Simulation summary

InBr in Cmcm by HSEsol → volume 31.0 Å³/atom; vs measured: volume 32.67 Å³/atom (diffraction)
rock-salt AgCl in Fm-3m by optB86b-vdW → elastic constant C33 72.8 GPa, elastic constant C44 4.5 GPa, elastic constant C66 4.5 GPa; vs measured: C44 6.25 GPa (single crystal, 293 K, ultrasonic)
NaNO2 in Imm2 by HSE06+D3 (remark: without LO-TO splitting) → highest zone-center phonon frequency 1436 cm-1; vs measured: highest zone-centre phonon 1320 cm⁻¹ (ferroelectric, 298 K, nu1 internal mode, A1; only TO frequencies listed)
Nb3Se5Cl7 in P21/m by HSE06 (remark: it relaxed far from the starting structure) → lattice constant a 8.932 Å, lattice constant b 12.571 Å, lattice constant c 8.622 Å, cell angle β 106.35 degrees
RbTiO₅As in Pna2₁ by PBE+D3 → formation energy -2.17 eV/atom
fluorite-type Ga₂Au by r²SCAN0 → elastic constant C33 117 GPa, elastic constant C44 43.3 GPa, elastic constant C66 43.3 GPa
Mg₇Si₄O₁₆H₂ in C2 by r²SCAN0 → formation energy -2.89 eV/atom
D022 Al₃Ta by PBE+D3 → formation energy -0.34 eV/atom; vs measured: formation enthalpy -95.3 kJ/mol (298 K, Knudsen effusion mass spectrometry)
alpha′-Ga₂S₃ in Cc by revPBE+D3 → formation energy -0.72 eV/atom; vs measured: formation enthalpy -516 kJ/mol (298 K, thermochemical tables)
Bi3FeMo2O12 in C2/c by revPBE+D3 (remark: D3 may have made this false) → electronic permittivity 6.24
Fe₂Ca₂O₅ in Pnma by r2SCAN (remark: in its own antiferromagnetic order) → net magnetic moment 0.00 μB/atom
KAl₃S₂O₁₄H₆ in R3̄m by RPBE, Reuss's bound, as under hydrostatic pressure → bulk modulus 26 GPa